DFT results

Q: What does r2SCAN+D4 give for C4H12Br4CuN2 (C2/c) (at 3 GPa)?
A: The volume is 10.6 A^3/atom.

Task: estimate the PET-MAD-S 1.6 (machine-learned potential) result for ordered Sn1.5Ge0.5C5 (R3m, #160).
Answer: volume 11.2 A^3/atom

Task: estimate the r2SCAN result for Ga3AlN2Sb2 (Pm, #6).
Answer: volume 19.0 A^3/atom

Task: estimate the GFN1-xTB (tight binding) result for Pb3HgTe4 (P4/mmm, #123) (at 4 GPa).
Answer: volume 28.4 A^3/atom

Q: What does HSE06 give for ZnN6 (C2, #5) ((001) biaxial strain, ε = -2%)?
A: The volume is 14.5 A^3/atom.

Task: estimate the rVV10 result for C34H28N4 (C2/m, #12) (at 6 GPa).
Answer: volume 7.7 A^3/atom
When C34H28N4 (C2/m) at ambient pressure is measured, the volume is 10.25 Å³/atom (296 K, diffraction).

Task: estimate the r2SCAN result for YTlSeTe (P-6m2, #187).
Answer: volume 31.9 A^3/atom

Task: estimate the MACE-MPA-0 (machine-learned potential) result for lanthanum orthophosphate (I4_1/a, #88).
Answer: volume 12.6 A^3/atom
When LaPO4 (P21/c) is measured, the volume is 12.74 Å³/atom (diffraction).

Q: What does r2SCAN give for V3PdCu (I4mm, #107) ((001) biaxial strain, ε = +3%)?
A: The volume is 13.6 A^3/atom.

Task: estimate the PBEsol result for silver gallium telluride (I4/mcm, #140).
Answer: volume 24.7 A^3/atom
In the lab, AgGaTe2 (I-42d) shows a volume of 29.51 Å³/atom (diffraction).

Task: estimate the PET-MAD-S 1.6 (machine-learned potential) result for InGa3Al4N8 (P3m1, #156) (+2.25% [0001] uniaxial strain).
Answer: volume 11.5 A^3/atom

Q: What does HSE06 give for Sc5Ag4Zn (P4/mmm, #123) (-4.5% [110] uniaxial strain)?
A: The volume is 19.6 A^3/atom.

Q: What does HSE06+D3 give for carbon disulphide (P4_2/mnm, #136) (at 2 GPa)?
A: The volume is 23.4 A^3/atom.

Q: What does vdW-DF2 give for Si3CO8 (C2)?
A: The volume is 14.6 A^3/atom.

Task: estimate the HSE06+D3 result for C4H10NO5Re (Pca2_1, #29) (at 1.5 GPa).
Answer: volume 8.7 A^3/atom
When C4H10NO5Re (Pca21) at ambient pressure is measured, the volume is 9.40 Å³/atom (100 K, diffraction).

Task: estimate the SevenNet-0 (machine-learned potential) result for Sb5AlN3As3 (P3m1, #156).
Answer: volume 23.3 A^3/atom

Task: estimate the MACE-MPA-0 (machine-learned potential) result for Nb2MnFeIr2Al2 (P-4m2) (+1.5% biaxial strain in the (001) plane).
Answer: volume 14.5 A^3/atom

Task: estimate the r2SCAN result for Cr8Ru (I4/mmm) (-1.5% biaxial strain in the (001) plane).
Answer: volume 11.3 A^3/atom

Q: What does r2SCAN+SOC give for HfTi2Ga4 (Immm, #71)?
A: The volume is 16.4 A^3/atom.

Q: What does CAM-B3LYP give for RbCdCl2Br (P4/mmm, #123)?
A: The volume is 30.6 A^3/atom.

Task: estimate the MACE-MPA-0 (machine-learned potential) result for SrRhO3 (P6_3/mmc, #194).
Answer: volume 13.9 A^3/atom

Task: estimate the PET-OMAD-S (machine-learned potential) result for ordered Mg0.25Zn0.75Se (Cm, #8) (ordering with Cm symmetry, 46% of pairs unlike).
Answer: volume 23.3 A^3/atom

Q: What does PBEsol+D3 give for C14H4Cl6N4 (P-1, #2)?
A: The volume is 13.1 A^3/atom.

Task: estimate the r2SCAN result for Ag2In2GaSn3 (C222, #21).
Answer: volume 23.3 A^3/atom

Task: estimate the r2SCAN result for MgZr3C (Pm-3m, #221).
Answer: volume 19.4 A^3/atom

Q: What does r2SCAN give for Zn3HgSe4 (Cm)?
A: The volume is 24.3 A^3/atom.

Q: What does HSE06 give for VMoCl6 (R-3)?
A: The volume is 22.3 A^3/atom.

Q: What does HSE06 give for Mg2Nb2O7 (C2/m)?
A: The volume is 13.4 A^3/atom.

Task: estimate the PBEsol result for W2MoCo2Ni7 (C2/m, #12) ((010) biaxial strain, ε = -1.5%).
Answer: volume 11.3 A^3/atom

Task: estimate the rVV10 result for KPtH3 (P6_3/mmc, #194).
Answer: volume 14.8 A^3/atom

Q: What does GFN1-xTB (tight binding) give for Pt8SeS7 (P1) (-1.6% uniaxial strain along [010])?
A: The volume is 18.0 A^3/atom.

Task: estimate the HSE06 result for Ag2Au6GeSb (C2, #5).
Answer: volume 18.3 A^3/atom